{"compound": "Al5Ge", "space_group": "Cmmm", "system": "He interstitial defect", "method": "r2SCAN", "partial atomic volume of a single added He atom [Å^3]": 26.1, "ΔM_tot of the cell on adding one He atom [Bohr magnetons]": 0.00}
{"compound": "InSiO3", "space_group": "P-31m", "method": "the study of doping limits (r²SCAN, against HSE06's band edges)", "upper limit of the Fermi level under n-type doping, measured down from the CBM [eV]": -0.10, "p-type Fermi level limit above Ev [eV]": 1.34}
{"compound": "Sc2TiN3", "space_group": "C2/m", "method": "r2SCAN", "remark": "100% if the elements aren't told apart", "percentage area of the main crystallographic form in the equilibrium habit [%]": 67}
{"compound": "ErSb24As7S48", "space_group": "Cm", "method": "r²SCAN+rVV10", "ρ_calc [g/cc]": 4.43, "ΔE vs. competing phases [meV/atom]": 16}
{"compound": "Sr2AlGe3", "space_group": "P3m1", "method": "r2SCAN", "formation enthalpy [eV per atom]": -0.5}
{"compound": "Dy3Cu7Si4", "space_group": "C2/m", "method": "r2SCAN", "ρ_calc [g/cc]": 8.01, "ΔE vs. competing phases [meV/atom]": 39, "DOS at EF [per eV per atom]": 0.30}
{"compound": "perovskite LaLuO3", "method": "r2SCAN", "average volume per atom [Å3/atom]": 15}
{"compound": "ZnTe", "space_group": "F-43m", "method": "the study of doping limits (r²SCAN+rVV10, against HSE06's band edges)", "p-type Fermi level limit above Ev [eV]": -0.62, "upper limit of the Fermi level under n-type doping, measured down from the CBM [eV]": 0.52, "min(n-type doping limit below CBM, p-type doping limit above VBM) [eV]": -0.62}
{"compound": "ordered Ba0.875Sr0.125Nb2O6", "space_group": "Fmm2", "method": "r²SCANh", "magnetic moment per atom [μ_B/atom]": 0.0}
{"compound": "LaMgNi2Sn2", "space_group": "P-3m1", "system": "(01-12) surface", "method": "r2SCAN", "remark": "on (01−12), with the saddle 0.37 eV below the gas", "r2SCAN activation energy for NH3 dissociation from the gas phase [eV]": 0.00}
{"compound": "Zn2VO4", "space_group": "P4_122", "method": "r2SCAN", "remark": "the magnetic order is undecided", "magnetic moment per atom [μ_B/atom]": 0.1}
{"compound": "Sc3ZrO", "space_group": "P4/mmm", "system": "(111) surface, slab: large", "method": "BEEF-vdW, on RPBE's structures", "remark": "relaxed again into space group Pm-3m", "ΔE_ads of H* (DFT, BEEF-vdW) [eV]": -1.03}
{"compound": "hexagonal InGaO3", "space_group": "P63/mmc", "method": "HSE06 with spin-orbit coupling where it matters, over all directions", "average electron effective mass [m_e]": 0.24}
{"compound": "Hf2AuN", "space_group": "P6_3/mmc", "system": "C interstitial defect", "method": "r2SCAN", "E_bind (single C interstitial) [eV]": -1.65, "partial atomic volume of a single added C atom [Å^3]": 2.5, "ΔM_tot of the cell on adding one C atom [Bohr magnetons]": 0.00}
{"compound": "YNbN2", "space_group": "P6_3/mmc", "method": "r2SCAN", "bulk modulus B0 [GPa]": 247}
{"compound": "Zr8Nb7InC16", "space_group": "P-1", "method": "r2SCAN", "bulk modulus B0 [GPa]": 260}
{"compound": "AgBiF4", "space_group": "I4_1/amd", "method": "r²SCAN+rVV10", "shear modulus μ [GPa]": 23, "Young's modulus of elasticity [GPa]": 64}
{"compound": "AcVO4", "space_group": "I4_1/amd", "method": "r²SCAN+U", "average volume per atom [Å3/atom]": 16}
{"compound": "NbPd2Zn(102)", "space_group": "P4/mmm", "system": "slab: large", "method": "RPBE", "Ead of C using RPBE [eV]": 1.90, "CH3 adsorption energy (RPBE) [eV]": 0.28, "E_ads(C) − E_ads(CH3) (RPBE) [eV]": 1.62}
{"compound": "CaAl2Si2-type BaCd2As2(10-11)", "method": "r2SCAN", "surface energy γ [J m-2]": 0.4}
{"compound": "Sc4AuGa3(110)", "space_group": "P4/mmm", "method": "r²SCAN+rVV10", "work function φ [eV]": 4.0}
{"compound": "CaAlO(BO3)", "space_group": "Ccc2", "method": "r²SCAN+rVV10", "magnetic moment per atom [μ_B/atom]": 0.0}
{"compound": "alpha-LiAlO2", "method": "HSE06", "average volume per atom [Å3/atom]": 8, "experiment": "LiAlO2 (P41212): volume = 10.52 Å³/atom (diffraction)"}
{"compound": "PtSeS", "space_group": "P3m1", "system": "(01-13) surface", "method": "r²SCAN+D4", "remark": "may be polar", "surface energy γ [J m-2]": 0.6}